First-principles data

| Formula | Space group | Case | Theory | Result | measured |
|---|---|---|---|---|---|
| triclinic KIO3 | - | Si_I center (site 4 of 4), doped with 25% silicon | GGA-PBE | lattice constant a 7.715 Å; lattice constant b 7.699 Å; lattice constant c 7.708 Å; change in volume per atom 1.365 % | - |
| Li6LaYBi4 | No. 10 | Sb_Bi center (next to 2 La, 7 Li and 1 Y), 1 out of 8 | GGA-PBE | lattice constant a 7.424 Å; lattice constant b 4.683 Å; lattice constant c 8.116 Å; mean distance from the doped site to its 10 nearest neighbours 3.081 Å; change in volume per atom -0.797 % | - |
| sanmartinite (ZnWO4) | - | Cu_Zn center, 1 out of 4 | GGA-PBE | lattice constant a 4.733 Å; lattice constant b 5.862 Å; lattice constant c 4.950 Å; mean distance from the doped site to its 6 nearest neighbours 2.124 Å; change in volume per atom 0.004 % | - |
| In2ScAlAs4 | P3m1 | - | GGA-PBEsol | lattice constant a 4.223 Å; lattice constant c 13.84 Å; density 4.672 g/cm³; mean distance to the nearest neighbour 2.561 Å; shortest distance between two atoms 2.473 Å | - |
| HfMoC | P3m1 | - | GGA-PBE | lattice constant a 3.134 Å; lattice constant c 5.005 Å; density 11.17 g/cm³; mean distance to the nearest neighbour 2.187 Å; shortest distance between two atoms 2.152 Å | - |
| RuAl | R-3m | - | GGA-PBE | lattice constant a 4.248 Å; lattice constant c 5.199 Å; density 7.849 g/cm³; mean distance to the nearest neighbour 2.600 Å; mean distance from Ru to its 8 nearest neighbours 2.601 Å | RuAl (B2, Pm-3m): density = 7.95 g/cm³ |
| In3GaP2As2 | P1 | Cd substituting for In (site 2 of 3), 1 in 12 | GGA-PBE | lattice constant a 4.187 Å; lattice constant b 7.266 Å; lattice constant c 7.359 Å; mean distance from the doped site to its 4 nearest neighbours 2.606 Å; change in volume per atom -0.587 % | - |
| Al3PAs2 | No. 119 | Sn_Al center (next to 4 As), 1 out of 15 | r²SCAN | lattice constant a 3.969 Å; lattice constant c 16.96 Å; mean distance from the doped site to its 4 nearest neighbours 2.599 Å; change in volume per atom 1.071 % | - |
| Ta2W2Se5Te3 | P3m1 | As substituting for Se (site 2 of 5), 1 in 15 | PBE+D3(BJ) | lattice constant a 3.406 Å; lattice constant c 26.24 Å; mean distance from the doped site to its 3 nearest neighbours 2.588 Å; change in volume per atom -0.246 % | - |
| TiRuIrAl | P4mm | - | r²SCAN | lattice constant a 3.053 Å; lattice constant c 5.999 Å; density 10.94 g/cm³; mean distance to the nearest neighbour 2.611 Å; mean distance from Ir to its 14 nearest neighbours 2.816 Å | - |
| ThSiS | No. 139 | - | r²SCAN | lattice constant a 3.912 Å; lattice constant c 17.21 Å | - |
| Ge5C | P-1 | - | GGA-PBE | lattice constant a 3.792 Å; lattice constant b 6.629 Å; lattice constant c 10.14 Å | - |
| WSeS | P-6m2 | - | PBE+D3(BJ) | lattice constant a 3.213 Å; lattice constant c 24.92 Å | - |
| CoNiSi2 | P21 | - | GGA-PBE | lattice constant a 4.459 Å; lattice constant b 4.465 Å; lattice constant c 4.469 Å; density 6.487 g/cm³; mean distance to the nearest neighbour 2.338 Å; β of the conventional cell 90.29 ° | - |
| BaPt5 | No. 191 | Ag_Pt center (6-fold site), doped with 10% silver | r²SCAN | lattice constant a 5.589 Å; lattice constant c 4.348 Å; mean distance from the doped site to its 6 nearest neighbours 2.743 Å; change in volume per atom 1.005 % | - |
| SnSi2 | P3m1 | Co substituting for Si (site 6 of 8), 1 in 32 | GGA-PBEsol | lattice constant a 4.067 Å; lattice constant c 20.24 Å; mean distance from the doped site to its 4 nearest neighbours 2.222 Å; change in volume per atom -1.370 % | - |
| SiGe | Cm | - | GGA-PBEsol | lattice constant a 7.840 Å; lattice constant b 7.837 Å; lattice constant c 6.786 Å | - |
| Sc2ZnO4 | R3m | Ca substituting for Sc (6-fold site), 1 in 8 | GGA-PBEsol | lattice constant a 3.389 Å; lattice constant c 25.96 Å; mean distance from the doped site to its 6 nearest neighbours 2.335 Å; change in volume per atom 1.728 % | - |
| Ga2TeSe | No. 160 | Bi_Te center, (0001) biaxial strain ε_∥ = -1.2% (ordered-cell indexing), 25% Bi | rev-vdW-DF2 | lattice constant a 3.913 Å; lattice constant c 25.16 Å; mean distance from the doped site to its 3 nearest neighbours 2.751 Å; change in volume per atom 1.435 % | - |
| PdPt2Ni | Pmmm | - | GGA-PBE | lattice constant a 2.750 Å; lattice constant b 3.804 Å; lattice constant c 5.539 Å; density 15.91 g/cm³; mean distance to the nearest neighbour 2.688 Å; shortest distance between two atoms 2.653 Å | - |
| AlGa3P4 | P-43m | - | r²SCAN | lattice constant a 5.459 Å | - |
| TiTaNb2C4 | No. 99 | - | r²SCAN | lattice constant a 3.147 Å; lattice constant c 8.859 Å; density 8.757 g/cm³; mean distance to the nearest neighbour 2.180 Å; shortest distance between two atoms 2.147 Å | - |
| cinnabar CdTe | - | As_Te center, 1 out of 12 | GGA-PBEsol | lattice constant a 4.517 Å; lattice constant c 10.07 Å; mean distance from the doped site to its 4 nearest neighbours 2.592 Å; change in volume per atom -1.958 % | - |
| α-Na2MgPb | - | - | r²SCAN | lattice constant a 5.086 Å; lattice constant c 10.10 Å | a = 5.11, c = 10.171 Å (293 K, diffraction) |
| ZrTiC2 | R-3m | W substituting for Ti, 14.3% W | r²SCAN | lattice constant a 3.204 Å; lattice constant c 15.67 Å; mean distance from the doped site to its 6 nearest neighbours 2.194 Å; change in volume per atom -0.321 % | - |
| Cd4Zn4Se3Te5 | Pm | - | r²SCAN | lattice constant a 7.587 Å; lattice constant b 4.358 Å; lattice constant c 14.41 Å; β of the conventional cell 99.77 ° | - |
| TbYNi4 | No. 216 | Ag_Ni center, doped with 25% silver | GGA-PBEsol | lattice constant a 7.279 Å; mean distance from the doped site to its 6 nearest neighbours 2.575 Å; change in volume per atom 10.06 % | - |
| hexagonal close-packed Re | - | - | r²SCAN | lattice constant a 2.758 Å; lattice constant c 4.462 Å | a = 2.761, c = 4.458 Å (hcp, 293 K) |
| ferroelectric LiNbO3 | - | Zr_Nb center, 1 out of 8 | GGA-PBE | lattice constant a 5.204 Å; lattice constant c 14.08 Å; mean distance from the doped site to its 3 nearest neighbours 2.048 Å; change in volume per atom 1.271 % | - |
| LiNiVO4 | No. 63 | Hg_Li center, 1 out of 4 | GGA-PBE | lattice constant a 5.672 Å; lattice constant b 8.721 Å; lattice constant c 6.354 Å; mean distance from the doped site to its 4 nearest neighbours 2.289 Å; change in volume per atom 5.201 % | - |
| Ni5Li4Ga | No. 83 | - | GGA-PBE | lattice constant a 6.199 Å; lattice constant c 2.958 Å; density 5.710 g/cm³; mean distance to the nearest neighbour 2.444 Å; shortest distance between two atoms 2.438 Å | - |
| ScPb2NbO6 | No. 38 | N_O center (next to 2 Sc), doped with 16.7% nitrogen | GGA-PBEsol | lattice constant a 8.014 Å; lattice constant b 5.822 Å; lattice constant c 5.975 Å; mean distance from the doped site to its 2 nearest neighbours 2.137 Å; change in volume per atom 1.534 % | - |